First-principles data

- LaAlO3 (space group No. 156): r2SCAN+rVV10 cell volume per atom 13.2 Å^3/atom; vs lab value: LaAlO3 (Pm-3m): volume 11.08 Å³/atom (diffraction)